Na2 O4 Pb1 Zn1 (C222$_1$, no. 20) was studied in MACE-MPA-0+D3(BJ) (machine-learned potential), where its K$_0$ equals 59 GPa.

Within SevenNet-l3i5 (machine-learned potential), HfGe2SiO8 (Pmmm) is found to have a K$_0$ of 221 GPa.

Co10 Ir1 Ni1 (P3m1, no. 156) was studied in PET-OMat-S (machine-learned potential), where its K$_0$ equals 173 GPa.

Within PET-OMat-S (machine-learned potential), Mo1 N2 Ti1 (P$\bar{6}$, no. 174) is found to have a K$_0$ of 284 GPa.

defect chalcopyrite cadmium indium selenide (I$\bar{4}$, no. 82) was studied in vdW-DF-cx, where its K$_0$ equals 36 GPa.

Experiment gives CdO (Fm-3m) a bulk modulus of 150 GPa (powder, high-pressure X-ray diffraction). CdO (F-43m) was studied in GGA-PBEsol, where its K$_0$ equals 105 GPa.

Measurements on SbIn (zincblende, F-43m) find a bulk modulus of 47 GPa. SbIn (C2/m) was studied in GGA-PBEsol, where its K$_0$ equals 51 GPa.

Co2 Ni1 Pd1 (Pmm2, no. 25) was studied in PET-OMat-S (machine-learned potential), where its K$_0$ equals 175 GPa.